Simulation summary

According to hybrid DFT (HSE06), ordered AuI<sub>1.5</sub>Br<sub>0.5</sub> (space group P-1) has a calculated band gap of 0.91 eV.
Experiment gives Sr2In2O5 (Ima2) a volume of 15.46 Å³/atom (diffraction). At the hybrid DFT (HSE06) level, brownmillerite-type Sr<sub>2</sub>In<sub>2</sub>O<sub>5</sub> shows a volume of 15.6 Å³ per atom.